NiAl (space group Pm-3m), CsCl type structure | r²SCAN | volume per atom: 11.7 Å^3/atom [measured: volume 11.96 Å³/atom (diffraction)]
V8N (space group P42/mnm) | rev-vdW-DF2 | volume per atom: 12.3 Å^3/atom
CoP2 (cobalt diphosphide) (space group P21/c, monoclinic) | rev-vdW-DF2 | volume per atom: 13.1 Å^3/atom
Rh (rhodium) (space group Fm-3m, cubic) | rev-vdW-DF2 | volume per atom: 13.8 Å^3/atom [measured: volume 13.75 Å³/atom (diffraction)]
O3-nickel dioxide | rev-vdW-DF2 | volume per atom: 10.9 Å^3/atom
tolbachite (CuCl2) (space group C2/m) | rev-vdW-DF2 (remark: open d shells are described poorly without a U) | volume per atom: 22.0 Å^3/atom [measured: volume 21.92 Å³/atom (diffraction)]
ZnCl2 (zinc chloride) (space group P42/nmc, tetragonal) | rev-vdW-DF2 (remark: has imaginary modes) | volume per atom: 24.4 Å^3/atom [measured: ZnCl2 (P21/c): volume 25.10 Å³/atom (diffraction)]
rock-salt HfC (space group Fm-3m) | rev-vdW-DF2 | volume per atom: 12.4 Å^3/atom
AlB2-type vanadium diboride | rev-vdW-DF2 | volume per atom: 7.8 Å^3/atom [measured: volume 7.82 Å³/atom (diffraction)]
PdH (space group Fm-3m) | rev-vdW-DF2 (remark: has imaginary modes) | volume per atom: 8.7 Å^3/atom [measured: volume 8.52 Å³/atom (diffraction)]
L12 TiZn3 | rev-vdW-DF2 | volume per atom: 14.8 Å^3/atom [measured: volume 15.20 Å³/atom (diffraction)]
Ti8C5 (space group R-3m, rhombohedral) | rev-vdW-DF2 | volume per atom: 12.3 Å^3/atom